[r2SCAN+rVV10] ordered Cs0.4Li0.6At (C2/m), (100)-plane biaxial strain: +3.6%: calculated minimum direct band gap = 3.383 eV
[HSE] Sc2InN3 (P-3m1), -3.6% biaxial strain in the (0001) plane, other dimensions held: calculated minimum direct band gap = 3.115 eV
[HSE] ordered Al0.5Ga0.5Sb0.25As0.75 (Pmm2), (001)-plane biaxial strain: -0.75%: calculated minimum direct band gap = 1.363 eV, energy difference ΔE with respect to the unstrained lattice = 0.984 meV/atom, average in-plane stress (tensile positive) = -0.866 GPa
[HSE] Cd7S2Se2Te3 (R3m): calculated minimum direct band gap = 0.852 eV
[HLE17] ordered SnS0.25Se0.25Te0.5 (R3m), in the Pb4SSeTe2 lattice: calculated minimum direct band gap = 0.897 eV
[DFT-LDA] Al5BN6 (P31m), [0001] axis strained uniaxially by +3%: calculated minimum direct band gap = 4.477 eV
[HSE06+D3(BJ)] C5P4 (R3c): calculated minimum direct band gap = 3.553 eV
[HSE] In6P3As2Sb (P-4m2): calculated minimum direct band gap = 0.598 eV
[HISS] Ge7SSe5Te (R3m): calculated minimum direct band gap = 0.649 eV
[AM05+U] Zn3BeS4 (R3m): calculated minimum direct band gap = 2.893 eV
[TPSSh] Ca2SrN2 (P-3m1): calculated minimum direct band gap = 2.557 eV
[CAM-B3LYP] GaIn2YO6 (P-6m2): calculated minimum direct band gap = 6.378 eV
[DFT-LDA] Sr6S5Se (C2/m), (001)-plane biaxial strain: +0.75%: calculated minimum direct band gap = 2.686 eV
[LC-ωPBE] sodium antimony disulfide (R3m): calculated minimum direct band gap = 6.004 eV [experimental value: NaSbS2 (alloy, Fm-3m): smallest direct gap = 2.0 eV (film, optical absorption)]
[HSE] ordered GaAs0.75Sb0.25 (R3m): calculated minimum direct band gap = 0.379 eV [experimental value: GaAs0.75Sb0.25 (alloy, F-43m): band gap = 1.08 eV (film, 300 K, photoemission)]
[PBEsol+D3] ZnBeS2 (R3m), (0001)-plane biaxial strain: -1.6%: calculated minimum direct band gap = 3.079 eV
[HSE12] Al5GaP6 (C222): calculated minimum direct band gap = 2.528 eV
[GGA-PBEsol] InLi2RbBr5Cl (P1), at 4 gigapascals: calculated minimum direct band gap = 3.077 eV
[optB86b-vdW] GaSrP (P3m1) (remark: doubtful: the gap is so narrow that the bands may be crossed or inverted): calculated minimum direct band gap = 0.823 eV
[r2SCANh] AlK2H5 (P4/mmm): calculated minimum direct band gap = 3.755 eV
[PBEsol+SOC] ordered W0.5Mo0.5Se1.5Te0.5 (P3m1): calculated minimum direct band gap = 1.058 eV
[DFT-LDA] Sn2Li2AgCsS4 (Cm), in the CsKLi2Sn2S4 lattice: calculated minimum direct band gap = 1.160 eV
[GGA-PBEsol] SrYLiSe3 (Cmcm): calculated minimum direct band gap = 1.569 eV
[HSE] MgGeAsP (I212121): calculated minimum direct band gap = 1.964 eV
[RS-DDH] ordered CdTe0.75Se0.25 (Amm2): calculated minimum direct band gap = 1.411 eV
[evGW0@r2SCAN] GaAl2As2Bi (Cm), on the lattice of GaAl2As2Sb: calculated minimum direct band gap = 1.369 eV
[DD-RSH-CAM] BiIrZr (F-43m): calculated minimum direct band gap = 0.911 eV
[r2SCAN0] ordered Sr0.5Ca0.5Al2O4 (F-43m): calculated minimum direct band gap = 6.949 eV
[HSE06+D3] carbon diselenide (Cmce), at 4.5 gigapascals: calculated minimum direct band gap = 2.020 eV
[HSE] HfSr2S4 (Pbam), +1% axial strain along [010] at fixed cross-section: calculated minimum direct band gap = 2.468 eV
[HSE] ordered GaSe0.75S1.25 (P1), (001)-plane biaxial strain: +2.4%: calculated minimum direct band gap = 1.910 eV
[HSE] 2H-molybdenum ditelluride, under +4.5% shear between [1-100] and [0001]: calculated minimum direct band gap = 1.420 eV [experimental value: unstrained MoTe2 (P63/mmc): smallest direct gap = 1.06 eV (spectroscopic ellipsometry)]